First-principles data

TaNiIr (space group Imm2) / r2SCAN / ρ$_{calc}$: 16.79 g cm⁻³ / cohesive energy: 7.04 eV per atom / density of states at the Fermi energy: 0.46 per eV per atom
GdAlF$_{6}$ (space group R$\bar{3}$) / r2SCAN+rVV10 / magnetic moment per atom: 0.88 Bohr magnetons per atom
Li$_{5}$Ga$_{2}$Al$_{3}$O$_{10}$ (space group R3m) / r2SCAN / theoretical E$_{g}$: 5.61 eV
demicheleite-(I) (BiSI) (space group Pnma) / r2SCAN / high-frequency dielectric constant ε$_{∞}$ (r2SCAN): 8.66
Na$_{2}$PtAs$_{2}$ (space group Cmcm) / r2SCAN / formation energy per atom: -0.53 eV per atom
Cs$_{2}$HgSn (space group C2) / r2SCAN with spin-orbit coupling / valley splitting Δ$_{v}$ of the valence band edge at the r²SCAN level: 0.000 meV
KB$_{3}$O$_{5}$ (space group Cc) / DD-r2SCANH / theoretical E$_{g}$: 9.25 eV
PbIF (space group R$\bar{3}$m) / r2SCAN+rVV10 / ρ$_{calc}$: 6.79 g cm⁻³ / energy relative to competing phases: 78 meV atom⁻¹ / cohesive energy: 3.42 eV per atom
Cd$_{3}$GaSb$_{3}$ (space group Pca2$_{1}$) / r2SCAN+rVV10 / V/N: 28.1 Å³/atom
Pd$_{3}$S$_{4}$Br$_{2}$ (space group C2/m) / r2SCAN / high-frequency dielectric constant ε$_{∞}$ (r2SCAN): 11.05
PbTa$_{2}$O$_{6}$ (space group P$\bar{3}$1m) / PBE / theoretical minimum direct band gap: 3.26 eV
BaDy2CoO5 (space group Immm) / PBE / formation energy per atom: -2.71 eV per atom
HfB (space group Pbam) / PBE / magnetic moment per atom: 0.00 Bohr magnetons per atom
Eu$_{3}$Ga$_{8}$ (space group Immm) / PBE / magnetic moment per atom: 1.90 Bohr magnetons per atom
InOF (space group Cmmm) / r2SCAN / magnetic moment per atom: 0.00 Bohr magnetons per atom
Na3InThO5 (space group Cm) / r2SCAN / magnetic moment per atom: 0.00 Bohr magnetons per atom
Cu$_{3}$O$_{2}$ (space group I$\bar{4}$2d) / r2SCAN / V/N: 13.7 Å³/atom
LaCo$_{3}$Ni$_{2}$ (space group Cmmm) / r2SCAN / maximum on-site magnetic moment: 1.82 μ_B / magnetization: 0.71 T / magnitude of the spin polarization at the Fermi level: 65 % / lowest energy among non-FM spin configurations, referenced to FM: 19 meV per magnetic atom
DyAuSi (space group P-6m2) / r2SCAN (remark: 4f moments left out) / magnetic moment per atom: 0.00 Bohr magnetons per atom
CrTiO$_{3}$ (space group P$\bar{1}$) / r2SCAN+U / theoretical minimum direct band gap: 1.26 eV
Mn$_{3}$CrO$_{6}$ (space group C2/m) / r2SCAN+U / ρ$_{calc}$: 4.73 g cm⁻³ / energy relative to competing phases: 107 meV atom⁻¹
Cs2La2Ti3O10 (space group I4/mmm) / r2SCAN / V/N: 14.6 Å³/atom
Th3InN (space group Pm-3m) / r2SCAN / formation energy per atom: -0.84 eV per atom
Mn$_{2}$ZrW$_{2}$I$_{14}$ (space group C2) / r2SCAN+U+rVV10 / V/N: 36.9 Å³/atom
CuI$_{2}$ (space group C2/m) / r2SCAN+D4 / formation energy per atom: -0.06 eV per atom
KNaPdTe$_{2}$ (space group Pmmn) / HSE06 / theoretical minimum direct band gap: 1.62 eV
CuMnO$_{3}$ (space group Imm2) / r2SCAN / formation energy per atom: -1.43 eV per atom
Ca2Nb2O7 (space group Cmc21) / r2SCAN / formation energy per atom: -3.18 eV per atom; vs experiment: Ca2Nb2O7 (P21): formation enthalpy = -3346 kJ/mol, or -3.153 eV/atom (298.15 K)
MnCrCl$_{4}$ (space group Fdd2) / r2SCAN+U / ρ$_{calc}$: 3.00 g cm⁻³ / energy relative to competing phases: 23 meV atom⁻¹
AgCoP$_{2}$Se$_{6}$ (space group P2/c) / r2SCAN+rVV10 / magnetic moment per atom: 0.00 Bohr magnetons per atom
Li$_{8}$MgGe (space group Pmm2) / PBE / V/N: 18.5 Å³/atom
TlPd$_{2}$O$_{4}$ (space group I4$_{1}$/a) / PBE / formation energy per atom: -0.54 eV per atom